With MACE-MPA-0 (machine-learned potential), we obtain for rhombohedral MoWRu6Ge8 [R3] an average volume per atom of 15 A^3/atom.

With DFT (PBEsol), we obtain for monoclinic AcLaTl2Te3Se [C2/m] an average volume per atom of 36 A^3/atom.

Calculations on trigonal Cu2TeSe6 [P-31m] with HSE06 hybrid DFT yield an average volume per atom of 20 A^3/atom.

With rMS-RPBEl, we obtain for tetragonal B2In3N4P [I-4m2] an average volume per atom of 13 A^3/atom.

With r2SCAN+D3(BJ), we obtain for monoclinic C8H7Cl4N2O2 [P21/m] an average volume per atom of 12 A^3/atom. When it is measured, the volume is 11.99 Å³/atom (100 K, diffraction).

With r2SCAN meta-GGA, we obtain for tetragonal InAl4As4Sb [I-4m2] an average volume per atom of 25 A^3/atom.

With SevenNet-l3i5 (machine-learned potential), we obtain for cubic Hf4Rh4Sb3As [P-43m] an average volume per atom of 21 A^3/atom.

With DFT (PBEsol), we obtain for tetragonal Hf3Nb3Ru4Ir2 [P4/mmm] an average volume per atom of 16 A^3/atom.

Calculations on orthorhombic Sr2HgAsSb [Cmc21] (+1% biaxial strain in the (001) plane) with r2SCAN meta-GGA yield an average volume per atom of 32 A^3/atom.

Calculations on tetragonal V5W2Cr [I4/mmm] with SevenNet-0 (machine-learned potential) yield an average volume per atom of 14 A^3/atom.

With r2SCAN meta-GGA, we obtain for tetragonal FePt2 [I41/amd] (spins alternating (110) planes) an average volume per atom of 15 A^3/atom.

With DFT (PBEsol), we obtain for orthorhombic SrPdF5 [Immm] an average volume per atom of 17 A^3/atom.

Calculations on cubic NbB12 [Fm-3m] with r2SCAN meta-GGA yield an average volume per atom of 8 A^3/atom.

With DFT (PBEsol), we obtain for hexagonal Ti2MoCu6 [P6/mmm] (at 4.5 GPa) an average volume per atom of 12 A^3/atom.

With HSE06 hybrid DFT, we obtain for CuPN2 [I-42d] (+2.4% biaxial strain in the (001) plane) an average volume per atom of 10 A^3/atom.

Calculations on rutile MgF2 [P42/mnm] (-3% biaxial strain in the (001) plane) with CHGNet 0.3.0 (machine-learned potential) yield an average volume per atom of 11 A^3/atom. When unstrained MgF2 (P42/mnm) is measured, the volume is 10.87 Å³/atom (diffraction).

Calculations on orthorhombic PbH3Br [Cmc21] with PBEsol+D3(BJ) yield an average volume per atom of 17 A^3/atom.

Calculations on TiNi2Si3 [R3m] with PET-OMat-S (machine-learned potential) yield an average volume per atom of 14 A^3/atom.

Calculations on rhombohedral Hf4Mo [R-3m] with DFT (PBEsol) yield an average volume per atom of 20 A^3/atom.

Calculations on tetragonal Y4Ir3Au [P4/mmm] (at 6 GPa) with r2SCAN-L yield an average volume per atom of 20 A^3/atom.

With DFT (PBEsol), we obtain for trigonal Zn3Bi2 [P-3m1] an average volume per atom of 23 A^3/atom.

With DFT (PBEsol), we obtain for orthorhombic Fe5Ni3 [Cmmm] an average volume per atom of 11 A^3/atom.

Calculations on orthorhombic NaAgO2 [Cmcm] with r2SCAN meta-GGA yield an average volume per atom of 14 A^3/atom.

Calculations on orthorhombic Pb3S2Te [Immm] with r2SCAN-L yield an average volume per atom of 30 A^3/atom.